{"formula": "LaPdGa6", "sg": "P4/mmm", "case": "-3.6% biaxial strain in the (110) plane", "xc": "GGA-PBE", "volume [Å³ per atom]": 19.1}
{"formula": "zirconium silicate", "sg": "I-4m2", "xc": "PET-MAD-S 1.6+D3(BJ) (machine-learned potential)", "volume [Å³ per atom]": 11.3, "experiment": "ZrSiO4 (I41/amd): volume 10.99 Å³/atom (diffraction)"}
{"formula": "8H-zinc sulphide", "case": "-1% biaxial strain in the (0001) plane", "xc": "PET-OMAD-S (machine-learned potential)", "volume [Å³ per atom]": 19.0, "experiment": "unstrained ZnS (8-layer polytype, P63mc): volume 19.71 Å³/atom (diffraction)"}
{"formula": "ordered Hf0.5Ti0.5WSi2", "sg": "Pmm2", "xc": "r²SCAN", "volume [Å³ per atom]": 15.5}
{"formula": "ordered PtGe0.5Si0.5", "sg": "Pmc21", "case": "-1.6% uniaxial strain along [100]", "xc": "GGA-PBEsol", "volume [Å³ per atom]": 15.5}
{"formula": "TiSn3Se8", "sg": "P2/m", "case": "+1.5% biaxial strain in the (100) plane", "xc": "r2SCAN+D3(BJ)", "volume [Å³ per atom]": 25.7}
{"formula": "NiAs-type NiTe", "sg": "P63/mmc", "xc": "r²SCAN", "volume [Å³ per atom]": 18.3, "experiment": "volume 18.15 Å³/atom (diffraction)"}
{"formula": "rock-salt RbCl", "sg": "Fm-3m", "xc": "GGA-PBEsol", "volume [Å³ per atom]": 34.9, "experiment": "volume 35.63 Å³/atom (diffraction)"}
{"formula": "Pd3Nb2Se8", "sg": "Pbam", "case": "-1% biaxial strain in the (001) plane", "xc": "GGA-PBEsol", "volume [Å³ per atom]": 21.8}
{"formula": "ordered PbZr0.5Ti0.5O3", "sg": "I4mm", "xc": "PET-MAD-S 1.6 (machine-learned potential)", "volume [Å³ per atom]": 13.6}
{"formula": "AlB3N4", "sg": "P3m1", "case": "-1% biaxial strain in the (11-20) plane", "xc": "GFN1-xTB (tight binding)", "volume [Å³ per atom]": 7.1}
{"formula": "ordered Ga0.5Al1.5O3", "sg": "R-3", "case": "-1.5% uniaxial strain along [0001]", "xc": "GGA-PBEsol", "volume [Å³ per atom]": 9.3}